Measurements on AlGa2N3 (alloy, P63mc) find a band gap of 4.09 eV (film, photoluminescence peak). HSE06@PBE predicts that AlGa₂N₃ (space group No. 156) has a calculated min. direct gap of 3.840 eV.

PET-OMAD-S+D3(BJ) (machine-learned potential) gives W4Se7S (space group Cm) (-3% biaxial strain in the (001) plane) a ΔE vs. the undeformed cell of 19.23 meV/atom and a half-trace of the in-plane stress tensor (compression negative) of -6.089 GPa.

r²SCAN+D3(BJ) gives O₂SnZn (space group No. 99) a calculated electronic band gap of 1.72 eV.

AM05 predicts that Ag₆CdLi (space group No. 123) has an average volume per atom of 16.8 Å³ per atom.

Experiment gives unstrained AuIn2 (Fm-3m) a volume of 22.91 Å³/atom (diffraction). MACE-MPA-0 (machine-learned potential) predicts that AuIn2 (space group Fm-3m) (+1% biaxial strain in the (001) plane) has an average volume per atom of 25.2 Å³ per atom.

DFT (PBEsol) gives GeO₈Si₃ (space group No. 12) (+1.5% biaxial strain parallel to (100), zero out-of-plane strain) a mean nearest-neighbor separation of 1.798 angstrom, a minimum first-shell coordination distance d_min of Si of 1.781 angstrom and a largest Si–ligand distance in the first coordination shell of 1.864 angstrom.

DFT (PBE) gives Cs2SiF6 (space group Fm-3m) (on the lattice of Rb2SiF6) a static k value of 4.5.

GW (G0W0 from PBEsol) predicts that InGa2AlP4 (space group P-4m2) (+1.5% uniaxial strain along [001]) has a calculated min. direct gap of 2.008 eV.

PW91 gives AlC₆Ta₈Ti (space group No. 187) ([11-20] axis strained uniaxially by -3%) (remark: doubtful: the cells may differ in a second way, such as a distortion that only some of them made, so their differences needn't come from the stated change) a D(E) averaged from about 0.4 eV below to about 0.4 eV above E_F of 0.418 states/eV per atom, a spin polarization around the Fermi energy of 5.48 % and a highest spin magnetic moment among all atomic sites of 0.515 Bohr magnetons.

r2SCAN meta-GGA gives Cd₂MgTe₄Zn (space group No. 6) an average volume per atom of 33.1 Å³ per atom.

DFT (PBEsol) predicts that O₅SnW (space group No. 6) (remark: doubtful) has an effective mass of electrons of 0.58 m0.

DFT (PBE) predicts that C₂GeSi (space group No. 156) has an E_f of 0.07 eV per atom.

DFT (PBE) gives HgMg₃S₃Se (space group No. 156) an elastic tensor component C13 of 34.95 GPa, an elastic tensor component C33 of 83.19 GPa, an elastic tensor component C44 of 15.14 GPa, a ν (Hill average) of 0.348, a longitudinal sound speed in the polycrystalline material of 4.449 km/s and a shear sound speed (polycrystalline) of 2.146 km/s.

DFT (PBEsol) gives CsLiO₆Ta₂ (space group No. 225) (under 2.5 GPa) a lowest zone-center optical phonon frequency (negative if imaginary) of -208.9 cm⁻¹.

GFN1-xTB (tight binding) gives CGeSi₁₄ (space group No. 111) a bulk elastic modulus of 94 GPa.

CHGNet 0.3.0+D3(BJ) (machine-learned potential) gives K6Si2O7 (space group P21/c) (+4.5% biaxial strain in the (100) plane, other dimensions held) a ΔE vs. the undeformed cell of 19.16 meV/atom and a half-trace of the in-plane stress tensor (compression negative) of 3.592 GPa.

DFT-LDA predicts that HNiO2 (space group C2/m) has a net magnetic moment μ of 0.00 μ_B/atom.

DFT (PBEsol) predicts that N₂TaTi (space group No. 123) ((001) biaxial strain, ε = +1%) (remark: doubtful) has a ΔE vs. the undeformed cell of 4.486 meV/atom.

MACE-MPA-0+D3(BJ) (machine-learned potential) predicts that AlClO (space group No. 59) ([100] axis strained uniaxially by -1%) (remark: without LO-TO splitting) has a highest optical phonon frequency at Γ of 771 cm⁻¹.

DFT (PBE) predicts that Au₂Cl₃Cs₂I₃ (space group No. 42) ([001] axis strained uniaxially by -1.2%) has an average volume per atom of 38.9 Å³ per atom.

r2SCAN meta-GGA gives BaSrFe4Se6 (space group Amm2) (no spin) (remark: doubtful: it includes the strain energy of another functional's geometry) an energy relative to the ferromagnetically initialized state of 933.3 meV per Fe atom.

GW (G0W0 from PBEsol) gives Mo4S5Se3 (space group Pm) (Pm order with 35% unlike pairs) (remark: doubtful: the step to a band edge, which was taken from another method's bands, may not hold here) a calculated min. direct gap of 1.500 eV.

DFT (PBEsol) gives Fe₂Ni (space group No. 225) a net magnetic moment μ of 2.11 μ_B/atom.

r2SCAN meta-GGA predicts that Ba₃P (space group No. 193) (under 6 GPa) has a volume change of -43.08 %.